Simulation summary

Q: What does rev-vdW-DF2 give for Sn4S2SeTe [Pm] (on the lattice of Ge4S2SeTe)?
A: The density of states within about 0.2 eV of the Fermi level is 0.076 states/eV per atom.

Task: estimate the GGA-PBE result for Ge2SiC [P3m1] (-1.5% biaxial strain in the (0001) plane) (remark: doubtful).
Answer: density of states within about 0.2 eV of the Fermi level 0.163 states/eV per atom

Q: What does GGA-PBEsol give for Pt (platinum)?
A: The density of states within about 0.2 eV of the Fermi level is 1.888 states/eV per atom and the mean Fermi velocity is 4.074 10⁵ m/s.

Task: estimate the r2SCAN meta-GGA result for L10 NiFe.
Answer: density of states within about 0.2 eV of the Fermi level 0.601 states/eV per atom, mean Fermi velocity 5.139 10⁵ m/s, spin polarisation near the Fermi level -53.48 % and largest spin moment on one atom 2.890 μB
Experimentally, NiFe (alloy, Fm-3m) has an ordered moment of 2.6 μB (for Fe, neutron diffuse scattering).

Task: estimate the DFT-LDA result for Ni1 S4 V1 [P-6m2, no. 187].
Answer: density of states within about 0.2 eV of the Fermi level 0.638 states/eV per atom and largest spin moment on one atom 0.000 μB

Q: What does r2SCAN meta-GGA give for C5 Hf1 Nb2 Ta2 [Imm2, no. 44]?
A: The density of states within about 0.2 eV of the Fermi level is 0.279 states/eV per atom.

Task: estimate the GGA-PBE result for body-centered cubic strontium (biaxially strained by +0.8% in the (001) plane).
Answer: density of states within about 0.2 eV of the Fermi level 1.149 states/eV per atom

Q: What does GGA-PBE give for O4 Sb1 Sc1 [P-4m2, no. 115]?
A: The density of states within about 0.2 eV of the Fermi level is 0.023 states/eV per atom.